Computed values

HISS gives Y2AlSi2 [Immm] (-1% biaxial strain in the (001) plane) a volume per atom of 20 A^3/atom. Experiment gives unstrained Y2AlSi2 (Immm) a volume of 20.17 Å³/atom (diffraction).
HSE06 gives SrPdF6 [Fm-3m] (remark: doubtful) a conduction-band effective mass of 1.62 m0.
LDA gives TiCu2 [P6/mmm] a heat of formation of -0.1 eV per atom.
HSE06 predicts that Rb2AuCl [Cmcm] has a theoretical band gap of 0.8 eV.